Simulation summary

| Formula | Space group | System | Theory | Remark | Result | measured |
|---|---|---|---|---|---|---|
| MgY8S4 | I4/m | (101) surface, 7.3 Å film | HSE06 | - | computed band gap 0.00 eV | - |
| Li1 O3 Ru1 | R-3c, rhombohedral | Mg at the Li position (Mg_Li), 1 in 8 | r²SCAN | doubtful: the cell's symmetry or starting geometry may have kept it from a lower structure | mean distance from the doped site to its 3 nearest neighbours 1.926 Å | - |
| Ni1 Pt1 Sn1 | P2_1/m, monoclinic | - | PBEsol | - | density of states within about 0.4 eV of the Fermi level 0.582 states/eV per atom | - |
| (11-20)-oriented Ir1 K1 S2 surface | R-3m, rhombohedral | 7.4 Å film | r2SCAN+D3(BJ) | - | electron affinity 3.04 eV | - |
| NdScO3 | Pnma | - | PET-OMat-S (machine-learned potential) | - | volume 13.2 Å³/atom | volume = 12.91 Å³/atom (diffraction) |
| (100)-oriented Ir1 Zn1 Zr2 surface | P2_1/m, monoclinic | 10.1 Å film | LDA | - | density of states within about 0.2 eV of the Fermi level 0.805 states/eV per atom | - |
| Ba1 P3 | C2/m, monoclinic | - | PBEsol | - | computed band gap 0.37 eV | - |
| Ti4Pd | I4/mmm | W substituting for Ti (next to 1 Pd and 13 Ti), 1 in 20 | HSE06 | - | density of states within about 0.4 eV of the Fermi level 0.649 states/eV per atom | - |
| As3 La8 P1 Se4 | R-3m, rhombohedral | S at the Se position (S_Se) (site 1 of 2), 1 in 8 | r²SCAN | - | density of states within about 0.4 eV of the Fermi level 0.425 states/eV per atom | - |
| O4 Pt1 Ti1 | I4_1md, tetragonal | - | HSE06 | - | computed band gap 2.33 eV | - |
| Au1 Pd6 Sn1 | P-6m2, hexagonal | - | r²SCAN | - | formation energy -0.29 eV/atom | - |
| In1 N4 Sc1 Y2 | Pmm2, orthorhombic | Al at the In position (Al_In), 1 in 4 | LDA | - | computed widest gap near the Fermi level 0.603 eV; computed gap between filled and empty levels 0.603 eV | - |
| Ag1 Ca1 La1 Y1 | P4mm, tetragonal | - | PBEsol | - | lowest optical phonon at the zone centre (negative if imaginary) 68.09 cm⁻¹ | - |
| (100)-oriented Au1 Pb3 surface | I-42m, tetragonal | 9.0 Å film | LDA | - | work function 4.16 eV | - |
| In2Al5GeSb6 | P1 | far pair | PBEsol+D3 | - | computed gap between filled and empty levels 0.000 eV | - |
| YSi | Cmcm | - | MACE-MPA-0 (machine-learned potential) | - | bulk modulus 77 GPa | - |
| Hf3ZrIr4Sb4 | P-42m | - | vdW-DF3-opt2 | - | formation energy -0.61 eV/atom | - |
| Lu2Si2O7 | P21/m | neutral O vacancy (site 5 of 5), 44-atom cell, from the pure elements | r²SCAN | - | formation energy 6.25 eV | - |
| ordered ZnSe0.125Te0.875 | Cm, monoclinic | neutral Te vacancy (V_Te) (site 2 of 5), 32-atom cell | evGW@r2SCAN | - | computed widest gap near the Fermi level 2.167 eV; computed gap between filled and empty levels 2.167 eV | - |
| Cd3Zn2SSe4 | R3m | (11-20) surface, 4.1 Å film | r²SCAN | - | surface energy 0.31 J/m2 | - |
| ordered Mg0.5Zn0.5Sc | Fm-3m, cubic | Ga at the Zn position (Ga_Zn), 1 in 8 | r²SCAN | - | density of states within about 0.4 eV of the Fermi level 0.810 states/eV per atom | - |
| In1 Ni1 Ti1 Zn1 | F-43m, cubic | - | OFR2 | - | computed band gap 0.00 eV | - |
| Ba1 Li1 P1 | P6_3/mmc, hexagonal | - | PBEsol | - | formation energy -0.95 eV/atom | - |
| Ir2 Mg6 Rh1 | - | slab model of the (0001) surface, about 8 Å thick (on the ordered crystal's own axes) | BLYP | - | work function 2.88 eV | - |
| Ag1 Ca3 S8 Y3 | R-3m, rhombohedral | - | PBEsol | - | computed gap between filled and empty levels 0.000 eV | - |
| SrAg4Zn | P3m1 | Y substituting for Sr, 1 in 9 | AM05 | - | density of states within about 0.4 eV of the Fermi level 0.413 states/eV per atom | - |
| Co1 Ru1 | P3m1, trigonal | Mn at the Co position (Mn_Co) (site 1 of 5), 20% Mn | rev-vdW-DF2 | - | density of states within about 0.4 eV of the Fermi level 1.145 states/eV per atom; spin polarisation near the Fermi level -5.62 %; net spin moment of the cell 3.827 μB; largest spin moment on one atom 1.401 μB | - |
| Al1 Bi1 S2 | P-1, triclinic | - | OFR2 | - | density of states within about 0.4 eV of the Fermi level 0.116 states/eV per atom | - |
| (001)-oriented Ni1 P1 Sc1 surface | Pnma, orthorhombic | 7.0 Å film | MACE-MPA-0 (machine-learned potential) | - | surface energy 1.82 J/m2 | - |
| Ag1 Au4 Ca2 In6 Y4 Zn1 | Imm2, orthorhombic | - | HSE06 | - | volume 23.1 Å³/atom | - |
| Co6 Li1 Ni2 Zr6 | Immm, orthorhombic | - | PET-OMat-S (machine-learned potential) | - | bulk modulus 134 GPa | - |
| D019 WIr3 | P63/mmc | (10-11) surface, 6.4 Å film | LDA | doubtful: it includes the strain energy of another functional's geometry | surface energy 4.20 J/m2 | - |